Computed values

Task: estimate the r²SCAN+SOC result for trigonal N₅RuTa₃V (P3m1).
Answer: V/N 10.3 Å3/atom

Task: estimate the AM05 result for Cs2KMoI6 (Fm-3m).
Answer: magnetic moment per atom 0.30 μ_B/atom

Task: estimate the rVV10 result for tetragonal Ag₂BeGeTe₄ (I4̄2m) (remark: doubtful: it includes the strain energy of another functional's geometry).
Answer: heat of formation -0.04 eV atom⁻¹

Task: estimate the LDA result for monoclinic AlInO₇Si₂ (C2).
Answer: CBM effective mass 0.43 m₀

Task: estimate the rVV10 result for monoclinic Br₃Pb (C2/m).
Answer: V/N 34.2 Å3/atom

Task: estimate the LDA result for Zr2Ta2CoIrSi4 (C222).
Answer: magnetic moment per atom 0.07 μ_B/atom

Q: What does r²SCAN give for orthorhombic AuHgPd₄Zr₂ (Cmmm)?
A: The mean density of states in a window of roughly ±0.4 eV centred on E_F is 0.423 states/eV per atom, the maximum zone-centre phonon frequency ω_max of the modelled cell is 207.9 cm-1 and the excess enthalpy over a mechanical mixture of I4/mmm ZrPd₂Au and I4/mmm ZrPd₂Hg is -0.192 meV/atom.

Q: What does HISS give for tetragonal As₂NbSn₂Ti (P4mm)?
A: The mean density of states in a window of roughly ±0.2 eV centred on E_F is 0.171 states/eV per atom.

Q: What does LDA give for tetragonal As₄GeSiZn₂ (I4̄)?
A: The m_h* (harmonic average over directions) is 0.121 m₀.

Q: What does LDA give for rhombohedral Cd₇Se₄Te₃ (R3m) (remark: doubtful: it includes the strain energy of another functional's geometry)?
A: The heat of formation is -0.34 eV atom⁻¹.

Q: What does PBEsol give for tetragonal As₂Cd (I4₁22)?
A: The calculated smallest valence-to-conduction band gap at the same k-point is 0.825 eV.

Task: estimate the r²SCAN result for SrMgC2O6 (R-3) (remark: doubtful).
Answer: m_h* (harmonic average over directions) 3.939 m₀

Q: What does HSE06 give for trigonal Sc₄Se₇Sn (P3̄m1)?
A: The calculated smallest valence-to-conduction band gap at the same k-point is 1.908 eV.

Q: What does TPSS give for tetragonal KLiTe (P4/nmm)?
A: The V/N is 30.7 Å3/atom.
When it is measured, the volume is 30.12 Å³/atom (diffraction).

Task: estimate the SG4 result for BaPdInZn2 (I4mm) (on the lattice of BaPdInSn2).
Answer: calculated band gap 0.00 eV

Q: What does SevenNet-l3i5+D3(BJ) (machine-learned potential) give for BaCaPF (P4/nmm)?
A: The modulus of rigidity (Hill average) is 18.26 GPa, the E_Hill is 46.79 GPa, the elastic tensor component C11 is 78.23 GPa, the elastic tensor component C12 is 7.13 GPa, the elastic tensor component C13 is 23.11 GPa and the elastic tensor component C33 is 57.80 GPa.